First-principles data

## Pb7BeSn24Te32 in R3m
HSEsol results
volume: 31.6 Å³ per atom

## ScInTe3 in Cmc21
HSE06+D3 results
computed electronic band gap: 1.01 eV

## Ba2Lu(BO3)2Cl in P21/m, (001) surface plane
r²SCAN+rVV10 results
surface energy σ: 0.48 J/m^2

## Li5Sr2Pd5 in Pmmm
r2SCAN meta-GGA results
volume: 18.0 Å³ per atom

## KTmHgS3 in Cmcm
HSE06 hybrid DFT results
remark: 4f levels left out
computed direct band gap: 2.95 eV
computed band gap in the presence of spin-orbit coupling: 2.90 eV

## UPt2Si in Pnma
r2SCAN meta-GGA results
largest local moment: 2.23 Bohr magnetons
μ_0M_s: 0.00 T
magnitude of the spin polarisation P at the Fermi energy: 0.00 %
energy gain of the FM state over the most stable alternative spin configuration: -17 meV per magnetic atom

## Ca2ZrO4 in Pbam
an estimate of Ce³⁺'s light (PBEsol ΔSCF and a learned potential's force constants) results
estimated Ce³⁺ Stokes shift: 0.30 eV
estimated PL linewidth of each Ce(III) doublet component at T = 300 K: 234 meV

## La2NBr2 in R-3m, (10-17) surface plane
r²SCAN+rVV10 results
vacuum work function: 2.43 eV

## L12 LaSn3
r2SCAN meta-GGA results
E_form: -0.56 eV/atom
measured: formation enthalpy = -253 kJ/mol, or -0.655 eV/atom (AuCu3 type, 298 K, calorimetry)

## Ag7AuAl8O16 in P-6m2
HSE06 hybrid DFT results
magnetic moment: 0.00 μ_B/atom

## NiSb2O4 in P42/mbc, neutral Ni vacancy
r²SCAN+U results
M_tot(with vacancy) − M_tot(pristine): 4 Bohr magnetons

## TiSnO4 in Cmmm
HSE06 hybrid DFT results
computed electronic band gap: 3.47 eV

## ThHfN2 in R-3m, (10-14) surface plane, slab: large
the study of adsorption in HSE06 (starting from r²SCAN's structures) results
Ead of O using HSE06: -1.936 eV

## Cd2Ti3O8 in P63mc
r2SCAN meta-GGA results
volume: 12.4 Å³ per atom

## antiperovskite Mg3AsN in Pm-3m
r2SCAN meta-GGA results
magnetic moment: 0.00 μ_B/atom

## Ge2Te3 in R-3m
r²SCAN+D4 results
calculated density: 6.32 g/cm3
formation energy ΔEcp relative to the most competing phases: 53 meV/atom
DOS(EF): 0.54 per eV per atom